Q: What does SCAN+rVV10 give for TeSe2 (space group C2) (remark: doubtful: it relaxed to a cell whose proportions differ from the given one's by over 8%)?
A: The atomic volume is 28.4 Å^3/atom.

Q: What does SevenNet-l3i5 (machine-learned potential) give for GeSi5Ta3 (space group C2, no. 5)?
A: The atomic volume is 15.0 Å^3/atom.

Q: What does MACE-MPA-0 (machine-learned potential) give for As2Ti6Zn (space group P-62m, no. 189)?
A: The atomic volume is 16.2 Å^3/atom.

Task: estimate the r2SCAN+SOC result for RhSiTi (space group Pnma, no. 62).
Answer: atomic volume 14.3 Å^3/atom

Task: estimate the r2SCAN meta-GGA result for Ba3O7Ti2 (space group I4/mmm, no. 139).
Answer: atomic volume 14.3 Å^3/atom

Q: What does MACE-MPA-0 (machine-learned potential) give for Ag4In4SeTe7 (space group P1, no. 1)?
A: The atomic volume is 34.4 Å^3/atom.

Q: What does r2SCAN+D4 give for Lu4O7S (space group Cm, no. 8)?
A: The atomic volume is 13.2 Å^3/atom.

Q: What does SevenNet-0 (machine-learned potential) give for Co3Mo2Si4 (space group Imm2, no. 44)?
A: The atomic volume is 13.7 Å^3/atom.

Task: estimate the r2SCAN meta-GGA result for PtSiZr4 (space group P4/mcc, no. 124).
Answer: atomic volume 19.9 Å^3/atom

Task: estimate the r2SCAN meta-GGA result for PdAgSn4 (space group P4/mmm).
Answer: atomic volume 24.1 Å^3/atom

Q: What does MACE-MPA-0 (machine-learned potential) give for KNO2 (space group P21/c, no. 14)?
A: The atomic volume is 19.3 Å^3/atom.
Experiment gives KNO2 (Cm) a volume of 18.41 Å³/atom (diffraction).

Q: What does r2SCAN meta-GGA give for NbSnZr (space group I4/mmm, no. 139)?
A: The atomic volume is 21.2 Å^3/atom.